Simulation summary

- TiTaCN (space group P3m1, trigonal): AM05 calculated band gap E_g 0.00 eV
- GaBPSb (space group P3m1, trigonal): DFT-LDA heat of formation -0.03 eV per atom
- LuAsO4 (space group I41/amd): HSE06@PBE calculated smallest direct gap 5.663 eV
- GaBP2 (space group P3m1), +2% biaxial strain in the (0001) plane: GW (G₀W₀@PBE) calculated smallest direct gap 1.575 eV
- NaNCO (space group R3m, rhombohedral): vdW-DF-C09 calculated band gap E_g 4.43 eV
- ordered Mg0.5Zn0.5O (space group P4/mmm, tetragonal), under biaxial strain of +1.6% in the (110) plane: HSE calculated smallest direct gap 4.440 eV; vs lab value: Mg0.5Zn0.5O (alloy, P63mc): band gap = 4.5 eV (film)
- BN (space group F-43m), +0.5% biaxial strain in the (111) plane: HSE06@PBE calculated smallest direct gap 10.51 eV; vs lab value: BN (hexagonal (layered), P63/mmc): smallest direct gap = 6.42 eV (film, 300 K, photocurrent excitation spectroscopy)
- In2Ni (space group I4/mcm, tetragonal): GGA-PBEsol ρ(300 K) 10.2 micro-ohm cm
- Al2S3 (space group R-3c): PET-OMAD-S (machine-learned potential) mean atomic volume 17.1 Å³ per atom
- zinc-blende ZnS (space group F-43m), +1.6% biaxial strain in the (001) plane: DFT-LDA calculated smallest direct gap 1.921 eV; vs lab value: unstrained ZnS (sphalerite, F-43m): band gap = 3.67 eV
- rock-salt LuS (space group Fm-3m, cubic), under biaxial strain of +1.5% in the (001) plane: GGA-PBE DOS near E_F (about ±0.2 eV) 0.442 states/eV per atom, average Fermi velocity 8.744 10⁵ m/s, energy difference ΔE with respect to the unstrained lattice 6.561 meV atom⁻¹, mean biaxial stress (tension positive) 3.637 GPa, direction-averaged Drude plasma frequency 7.224 eV, in-plane Drude plasma frequency 7.176 eV
- AgCuI2 (space group I4/mcm, tetragonal): r²SCAN density 6.509 g/cm3, average nearest-neighbor distance ⟨d_NN⟩ 2.964 angstrom, a-axis length 7.697 angstrom, c lattice constant 7.324 angstrom, average distance from the Cu site to its 14 nearest neighbors 3.523 angstrom